First-principles data

GLLB-SC gives In2AlN3 (No. 164) (uniaxial strain ∥ [11-20]: +2.4%) (remark: doubtful) an orientationally averaged effective hole mass (harmonic average) of 0.596 m_0.

MACE-MPA-0 (machine-learned potential) predicts that ZnSiCl6 (No. 148) has a ΔH_f of -1.00 eV per atom.

PBEsol gives InBSb2 (No. 156) a mass density of 6.054 g/cc, a mean nearest-neighbour distance of 2.429 Å, a lattice parameter a of 4.047 Å, a unit-cell parameter c of 7.139 Å and an average B-site bond length (4 nearest neighbors) of 2.392 Å.

PET-OMat-S (machine-learned potential) gives BaTiS2H2 (No. 25) a lowest zone-centre optic mode frequency (negative when imaginary) of 93.24 cm^-1.

PBE predicts that TiZr2NbN4 (No. 65) has a ΔH_f of -1.74 eV per atom.

LDA gives TaW7 (No. 10) (uniaxial strain ∥ [001]: -2.25%) a DOS within ~0.2 eV of E_F of 0.413 states/eV per atom.

PET-MAD-S 1.6 (machine-learned potential) predicts that ordered Na3Ga0.5Al0.5F6 (No. 166) has a lowest zone-centre optic mode frequency (negative when imaginary) of -135.9 cm^-1.

PBEsol predicts that CsBaClI2 (Pmmm) (remark: doubtful) has an orientationally averaged effective hole mass (harmonic average) of 0.796 m_0.

PBE predicts that Ga2AlSb3 (No. 44) (under an applied pressure of 4.5 GPa) has a volume per atom of 27.8 Å^3/atom.

MACE-MPA-0 (machine-learned potential) gives ordered Ta1.5Nb1.5Ga (No. 25) a ΔH_f of -0.17 eV per atom.

LDA predicts that AuPd3In4 (No. 156) has a DOS within ~0.2 eV of E_F of 0.369 states/eV per atom.

LDA gives FeNi (No. 221) (remark: doubtful: it includes the strain energy of another functional's geometry) an energy relative to the CuPt-type phase of 127.8 meV/atom.

HSE06 gives Cd2HgS2Se (No. 156) a calculated lowest direct band-gap energy E_dir of 0.865 eV.

LDA predicts that ordered In0.5Ga0.375Sc0.125N (No. 6) (remark: doubtful: it includes the strain energy of another functional's geometry) has a ΔH_f of -0.53 eV per atom.

PBEsol gives RuCo2NiSi8 (No. 12) ((100)-plane biaxial strain: -1%) a DOS within ~0.4 eV of E_F of 0.355 states/eV per atom, an energy relative to the unstrained structure of 2.452 meV/atom and an average in-plane normal stress (+ tensile, − compressive) of -3.016 GPa.

LDA gives Fe4Co (No. 139) a calculated E_gap of 0.00 eV.

r2SCAN gives ruthenium a volume per atom of 13.6 Å^3/atom. Measurements on it find a volume of 13.55 Å³/atom (diffraction).

revPBE gives rock-salt CoO (Fm-3m) (remark: not the ground state) a net magnetization of 1.47 μ_B/atom.

PBE gives Ti3VO8 (Cm) (+0.5% biaxial strain in the (001) plane) a lattice parameter a of 10.46 Å, a unit-cell parameter b of 3.837 Å, a unit-cell parameter c of 7.491 Å, a mass density of 3.832 g/cc, a mean nearest-neighbour distance of 1.888 Å and a minimum first-shell coordination distance d_min of Ti of 1.855 Å.

PBEsol gives CsCl-type ZrZn a DOS within ~0.2 eV of E_F of 0.280 states/eV per atom, an avg. Fermi velocity v_F of 3.325 10⁵ m/s, a G_Hill of 49.72 GPa, a Hill Young's modulus E_H of 130.8 GPa, a stiffness matrix element C11 of 152.9 GPa and a stiffness matrix element C12 of 100.8 GPa.

EAM (force field) predicts that PdCo3 (No. 166) has a volume per atom of 12.3 Å^3/atom.

LAK gives Zn4As2S (No. 156) a DOS within ~0.2 eV of E_F of 0.046 states/eV per atom.

PBEsol predicts that hafnium oxide (No. 137) ((001)-plane biaxial strain: +0.8%) (remark: without LO-TO splitting) has a highest optical phonon frequency at Γ of 658 cm^-1. As measured, unstrained HfO2 (P21/c) has a highest zone-centre phonon of 773 cm⁻¹ (Raman scattering).

PBEsol predicts that ordered Cd0.5Zn0.5S (No. 8) (uniaxial strain ∥ [001]: +0.5%) has an orientationally averaged effective hole mass (harmonic average) of 0.320 m_0, an energy relative to the unstrained structure of 0.100 meV/atom and a uniaxial stress σ (positive in tension) of 0.355 GPa.